Computed values

Compound & Symmetry & Method & V/N [Å³/atom] & expt. \\
\hline
Fe$_2$O$_3$ & R-3c & MACE-MPA-0 (machine-learned potential) & 10.9 & Fe2O3 (C2/c): volume 10.07 Å³/atom (293 K, diffraction) \\